## SrGeOSe2 (space group P212121), (100) surface, 7.0 Å film
HISS results
electron affinity: 2.68 eV

## ordered Mg0.2Zn0.8O (010) (space group Immm, No. 71), 8.5 Å film
HSE results
electron affinity: 3.00 eV
lab value: Mg0.2Zn0.8O (P63mc): electron affinity = 3.7 eV (film, UPS and UV-vis Tauc gap)

## Ag3PTe4 (100) (space group Pmn21, No. 31), 4.3 Å film
GGA-PBEsol results
electron affinity: 4.31 eV

## RbTlS (110) (space group C2/m, No. 12), 4.2 Å film
HISS results
electron affinity: 1.94 eV

## Ge3Se2Te (space group P21/m), (010) surface, 8.1 Å film
HSE results
electron affinity: 4.04 eV

## MgY2F8 (001) (space group C2/m, No. 12), 12.9 Å film
LDA results
electron affinity: 1.73 eV

## Mg2CdZnSe4 (11-20) (space group P3m1, No. 156), 8.3 Å film
HSE results
electron affinity: 3.47 eV

## GaP (space group P42/mnm), (001) surface, 7.7 Å film
GGA-PBEsol results
electron affinity: 4.09 eV
lab value: GaP (zincblende, F-43m): electron affinity = 3.65 eV (300 K)

## Rb2MoO2S2 (001) (space group C2/c, No. 15), 12.7 Å film
HSE results
electron affinity: 2.94 eV

## LiCaGaN2 (010) (space group P21/c, No. 14), 13.8 Å film
r²SCAN results
electron affinity: 1.82 eV

## ordered Cd0.5Zn0.5S (110) (space group Pmc21, No. 26), 6.8 Å film
GGA-PBEsol results
electron affinity: 4.05 eV

## ordered Mg0.5Zn0.5Se (010) (space group Pmc21, No. 26), 14.2 Å film
PBEsol+D3 results
electron affinity: 3.85 eV

## RbHg2InTe4 (010) (space group I222, No. 23), 4.4 Å film
mTASK results
electron affinity: 2.44 eV

## WTe2 (tungsten ditelluride) (space group P-6m2, No. 187), ultrathin sheet, 1 layer
HSE results
electron affinity: 3.52 eV

## Bi2O2S (bismuth oxysulfide) (space group Pnnm, No. 58), (100) face, 7.6 Å film
HSE results
electron affinity: 2.94 eV

## ordered MgS0.8Se0.2 (100) (space group I4/mmm, No. 139), 7.4 Å film
LDA results
electron affinity: 3.72 eV

## CaMgTaN3 (001) (space group P21/m, No. 11), 7.7 Å film
GGA-PBEsol results
electron affinity: 3.33 eV

## MgCd2S2Se (space group Imm2), (100) surface, 6.2 Å film
LDA results
electron affinity: 4.28 eV

## La3AuS6 (space group P-1), (110) surface, 10.7 Å film
HISS+SOC results
remark: doubtful: the cells may differ in a second way, such as a distortion that only some of them made, so their differences needn't come from the stated change
electron affinity: 4.25 eV

## gamma-CuI (space group F-43m), (110) surface, 10.5 Å film
GGA-PBEsol results
electron affinity: 3.03 eV
lab value: CuI (F-43m): electron affinity = 3 eV

## Cd2ZnS3 (space group P63mc), (10-10) surface, 3.5 Å film
HSE12 results
electron affinity: 3.05 eV

## CdBr2 (cadmium bromide) (space group P63mc, No. 186), ultrathin sheet, 2 layers
r²SCAN+D4 results
electron affinity: 3.90 eV

## La2GeS5 (space group Pbam), (100) surface, 7.7 Å film
HSE12 results
electron affinity: 5.21 eV

## ordered Ga0.2Al0.8N (001) (space group Immm, No. 71), 21.7 Å film
HSE results
electron affinity: 2.87 eV